{"formula": "CaSr₂O₃", "sg": "#164", "case": "(0001)-plane biaxial strain: +1.2%", "xc": "HSEsol", "calculated smallest direct gap [eV]": 4.991}
{"formula": "Sc₂Ge₂Te₅", "sg": "#164", "case": "+1% biaxial strain parallel to (112̄0), zero out-of-plane strain", "xc": "LDA", "calculated smallest direct gap [eV]": 0.826}
{"formula": "AlGa₇P₃As₅", "sg": "#8", "case": "+3% axial strain along [001] at fixed cross-section", "xc": "HSE06@PBE", "calculated smallest direct gap [eV]": 1.214}
{"formula": "Ti₃HfO₈", "sg": "#12", "case": "strained +2.4% in shear between [001] and [010]", "xc": "PBE", "calculated smallest direct gap [eV]": 1.907}
{"formula": "SnSiO₄", "sg": "#7", "case": "+4.5% biaxial strain parallel to (001), zero out-of-plane strain", "xc": "HSE06@PBE", "calculated smallest direct gap [eV]": 5.132}
{"formula": "rock-salt rubidium bromide", "sg": "#225", "case": "(110)-plane biaxial strain: -1.5%", "xc": "r2SCAN", "calculated smallest direct gap [eV]": 4.686, "observed": "unstrained RbBr (NaCl structure, Fm-3m): band gap = 7.2 eV"}
{"formula": "bismuth thiophosphate", "sg": "#82", "case": "lattice fixed to that of InPS₄", "xc": "HSE03", "calculated smallest direct gap [eV]": 1.522}
{"formula": "cubic perovskite lead hafnate", "xc": "revTPSS", "calculated smallest direct gap [eV]": 2.427, "observed": "PbHfO3 (perovskite, Pbam): band gap = 3.4 eV (optical measurement)"}
{"formula": "hexagonal diamond (carbon)", "xc": "B3LYP", "calculated smallest direct gap [eV]": 6.909, "observed": "C (Fd-3m): smallest direct gap = 7.06 eV (extrapolated to 0 K, by spectroscopic ellipsometry, on type IIa diamond, or 7.14 eV by another analysis of the spectra)"}
{"formula": "BiCoZr", "sg": "#216", "case": "uniaxial strain ∥ [110]: -0.75%", "xc": "B3LYP", "calculated smallest direct gap [eV]": 2.839}
{"formula": "Hf₂SrBaO₆", "sg": "#123", "case": "uniaxial strain ∥ [001]: -1%", "xc": "AM05", "calculated smallest direct gap [eV]": 3.796}
{"formula": "YScAlN3", "sg": "Imm2", "case": "-1% biaxial strain in the (010) plane", "xc": "WC", "calculated smallest direct gap [eV]": 1.088}
{"formula": "Mo₃WS₈", "sg": "#25", "case": "(010)-plane biaxial strain: +3%", "xc": "rev-vdW-DF2", "calculated smallest direct gap [eV]": 1.071}
{"formula": "InGaO3", "sg": "Cm", "case": "+1.6% uniaxial strain along [001]", "xc": "HSE06@PBE", "calculated smallest direct gap [eV]": 2.797, "observed": "unstrained InGaO3 (β-Ga2O3 type, C2/m): band gap = 3.3 eV (approximate)"}
{"formula": "SrSnBr4", "sg": "P4/nmm", "case": "at 4 GPa", "xc": "TASK", "calculated smallest direct gap [eV]": 3.836}
{"formula": "silicon dioxide", "sg": "#20", "case": "uniaxial strain ∥ [001]: +2%", "xc": "LDA", "calculated smallest direct gap [eV]": 6.356, "observed": "unstrained SiO2 (P42/mnm): optical gap = 8.75 eV (single crystal, 290 K, optical absorption threshold)"}
{"formula": "anti-CdCl2-type cesium monoxide", "sg": "#166", "case": "+2% biaxial strain parallel to (0001), zero out-of-plane strain", "xc": "PBEsol", "calculated smallest direct gap [eV]": 1.399, "observed": "unstrained Cs2O (R-3m): smallest direct gap = 2.2 eV (powder, 4.2 K, optical absorption)"}
{"formula": "SnGe₂SiO₈", "sg": "#6", "case": "-4.5% axial strain along [010] at fixed cross-section", "xc": "PBE+D3", "calculated smallest direct gap [eV]": 2.267}
{"formula": "layered lithium cobaltate", "sg": "#166", "case": "uniaxial strain ∥ [0001]: +0.5%", "xc": "GW (G₀W₀@PBE)", "calculated smallest direct gap [eV]": 1.927}
{"formula": "Zr₃GeO₈", "sg": "#115", "xc": "PBE", "calculated smallest direct gap [eV]": 1.104}
{"formula": "Sc2Te3", "case": "sheet, +1% uniaxial strain along a shortest lattice vector", "xc": "PBE", "calculated smallest direct gap [eV]": 1.052}
{"formula": "AlGaN₂", "sg": "#156", "case": "+3% biaxial strain parallel to (0001), zero out-of-plane strain", "xc": "HSE06@PBE", "calculated smallest direct gap [eV]": 3.675}
{"formula": "tin carbide", "sg": "#186", "xc": "HSE06@PBE", "calculated smallest direct gap [eV]": 1.387}
{"formula": "rutile germanium oxide", "sg": "#136", "case": "under an applied pressure of 16 GPa", "xc": "HSE06@PBE", "calculated smallest direct gap [eV]": 4.592, "observed": "GeO2 (rutile, P42/mnm) at ambient pressure: band gap = 4.68 eV"}